Calculated properties

crystal & symmetry & system & method & remark & result & measured \\
\hline
cubic CdF$_{2}$(110) & - & 5.6 Å film & optB86b-vdW & - & CBM depth below vacuum 4.3 eV & CdF2 (fluorite, Fm-3m): electron affinity = 4 eV (single crystal, photoemission yield) \\
NaCl-type SnSe(110) & - & 19.2 Å film & GGA-PBE & - & work function Φ 4.1 eV & SnSe (Pnma): work function = 3.9 eV \\
SnSTe(001) & F-43m & 11.3 Å film & GGA-PBEsol & doubtful: it includes the strain energy of another functional's geometry & E$_{surf}$ 0.3 J/m2 & - \\
GaAl$_{2}$N$_{3}$ & P-3m1 & neutral N vacancy defect ($\mathrm{Vac_{N}}$) (next to 3 Al and 3 Ga), 24-atom cell & r2SCAN meta-GGA & doubtful & net spin magnetisation per cell 0.125 Bohr magnetons; maximum local spin moment 0.013 Bohr magnetons & - \\
Hf$_{6}$ZrInN$_{8}$ & Fm-3m & - & GGA-PBEsol & - & density 12.49 g/cm3; avg. NN distance r$_{NN}$ 2.255 Å; a-axis lattice constant 9.039 Å; average distance between Zr and its 6 nearest neighbours 2.273 Å; average distance between In and its 6 nearest neighbours 2.246 Å & - \\
ordered Cd$_{0.5}$Hg$_{0.5}$Te(11-20) & P3m1 & 11.7 Å film & GGA-PBE & - & CBM depth below vacuum 4.3 eV & - \\
ordered Y$_{2}$Se$_{0.5}$S$_{0.5}$Te$_{2}$ & Imm2 & - & GGA-PBE & - & m$_{e}$* 0.87 m_e & - \\
Ga$_{2}$AlPAs$_{2}$(11-20) & P3m1 & 4.0 Å film & GGA-PBEsol & - & CBM depth below vacuum 3.8 eV & - \\
ordered Hf$_{0.5}$Zr$_{0.25}$Ti$_{0.25}$O$_{2}$ & Pm & Ta-for-Hf substitution ($\mathrm{Ta_{Hf}}$) (site 1 of 2), 1 in 4 & GGA-PBEsol & - & net spin magnetisation per cell 1 Bohr magnetons; maximum local spin moment 0.436 Bohr magnetons & - \\
ordered PbSn$_{2}$S$_{1.5}$Se$_{1.5}$ & Pm & neutral Sn vacancy defect ($\mathrm{Vac_{Sn}}$) (site 4 of 4), 24-atom cell, from the pure elements & MACE-MPA-0 (machine-learned potential) & - & defect formation enthalpy ΔH$_{f}$ 0.6 eV & - \\
GeSSe & P3m1 & two-dimensional crystal, 1 layer & RPBE+D3 & - & calculated energy gap 0.2 eV & - \\
t-HfO$_{2}$(100) & - & 9.0 Å film & GGA-PBE & - & avg. NN distance r$_{NN}$ 2.066 Å; vertical distance between the film's topmost and bottommost nuclei 7.359 Å; minimum nearest-neighbour distance 2.012 Å & - \\
ZnI$_{2}$O$_{6}$ & P3 & two-dimensional crystal, 1 layer & HSE06@PBE & doubtful & IP 6.3 eV & - \\
ordered Al$_{0.5}$In$_{0.5}$N(11-20) & R-3m & 9.2 Å film & rVV10 & doubtful: so small a gap may close between the k-points & calculated energy gap 0.0 eV & Al0.5In0.5N (alloy, wurtzite, P63mc): optical gap = 2.56 eV (film, sputtered on sapphire, degenerate n-type 10^20-10^21 cm-3, Burstein-Moss shifted) \\
Ga$_{2}$Al$_{4}$PAs$_{5}$ & Cm & neutral Al vacancy defect ($\mathrm{Vac_{Al}}$) (site 4 of 4), 36-atom cell, from the pure elements & PBE+D4 & doubtful: it includes the strain energy of another functional's geometry & defect formation enthalpy ΔH$_{f}$ 3.9 eV & - \\
TaMoS2Te2 & P-6m2 & neutral Te-on-Ta antisite, 24-atom cell, from the pure elements & r2SCAN+rVV10 & doubtful: it includes the strain energy of another functional's geometry & defect formation enthalpy ΔH$_{f}$ 5.3 eV & - \\
diamond cubic Si & Fd-3m & - & GGA-PBE & - & average volume per atom 20 Å³ per atom & volume = 20.02 Å³/atom (diffraction) \\
CrMnTe$_{2}$(10-10) & P-3m1 & 3.5 Å film & GGA-PBEsol & - & electronic DOS in a window of about ±0.2 eV centered on the Fermi energy 0.721 states/eV per atom; spin polarization near E$_{F}$ 6.10 %; maximum local spin moment 3.734 Bohr magnetons & - \\
Al$_{6}$As$_{5}$P(10-10) & P31m & 6.0 Å film & GGA-PBE & - & avg. NN distance r$_{NN}$ 2.432 Å; vertical distance between the film's topmost and bottommost nuclei 4.442 Å; minimum nearest-neighbour distance 2.408 Å & - \\
ordered AlAs$_{0.5}$Sb$_{0.5}$ & R3m & Zn-for-Al substitution ($\mathrm{Zn_{Al}}$) (next to 3 As and 1 Sb), 1 in 14 & DFT-LDA & - & energy of substitution 0.7 eV & - \\
GeGa$_{2}$Sb$_{2}$Te$_{7}$ & P3m1 & Pb-for-Ga substitution ($\mathrm{Pb_{Ga}}$) (site 1 of 2), 1 in 8 & rVV10 & - & electronic DOS in a window of about ±0.4 eV centered on the Fermi energy 0.448 states/eV per atom & - \\
ordered Ga$_{0.5}$Al$_{0.5}$(10-10) & R-3m & 10.1 Å film & optB86b-vdW & doubtful & electronic DOS in a window of about ±0.2 eV centered on the Fermi energy 0.349 states/eV per atom & - \\
V$_{2}$N(110) & I4$_{1}$/amd & 4.2 Å film & vdW-DF2 & - & E$_{surf}$ 2.5 J/m2 & - \\
HfSSe & P3m1 & - & GGA-PBEsol & - & calculated energy gap 0.6 eV & - \\